Simulation summary

At the PBE level, SrPbNb2O6 (#123) shows a lattice constant a of 4.063 Å and a c lattice constant of 8.180 Å.
At the HSE06@PBE level, the (11-20) surface of BaCa2S3 (P-3m1) (8.3 Å film) shows a theoretical band-gap energy of 3.29 eV.
According to RPBE, an atomically thin sheet of BiSb3Te6 has an E_vac − E_VBM of 4.83 eV.
At the r2SCAN level, the (10-10) surface of wurtzite AlN (P63mc) (16.3 Å film) shows an E_vac − E_CBM of 2.53 eV. Measurements on AlN (P63mc) find an electron affinity of 1.9 eV.
According to r2SCAN, CaCdF4 (#59) (remark: doubtful: it includes the strain energy of another functional's geometry) has an E_f of -3.37 eV atom⁻¹.
According to r2SCAN, a (010) slab of NbVO5 (#8) (d_slab = 7.4 Å) has a surface energy per unit area of 0.52 J m⁻².
According to r2SCAN+D3(BJ), an atomically thin sheet of WMoS2Se2 (#8) (2 monolayers) has an electron band mass of 0.46 m_e.
According to optB88-vdW, Al2SeS (R3m) (remark: doubtful: it includes the strain energy of another functional's geometry) has an E_f of -1.00 eV atom⁻¹.
At the LDA level, a (110) slab of zinc-blende InN (d_slab = 5.3 Å) (remark: doubtful: it includes the strain energy of another functional's geometry) shows a surface energy per unit area of 1.60 J m⁻².
According to r2SCAN+rVV10, a (11-20) slab of LiGaS2 (thickness ≈ 8 Å, indices referred to the ordered cell, Se substituted for the outermost S) has an E_vac − E_VBM of 6.29 eV.
At the PBE+D3(BJ) level, Ge_Ga in Ga2Te5 (#87) (substituted fraction x = 1/8) shows a theoretical maximum gap around the Fermi energy of 0.456 eV and a theoretical highest occupied to lowest unoccupied eigenvalue gap of 0.000 eV. As measured, Ga2Te5 (I4/m) has a smallest direct gap of 1.36 eV (film, optical absorption corrected for scattering).
At the PBE+D3(BJ) level, the (110) surface of MgO (Fm-3m) (6.0 Å film) shows an E_vac − E_VBM of 4.75 eV. Experiment gives MgO (Fm-3m) an ionisation energy of 6.7 eV (MIES).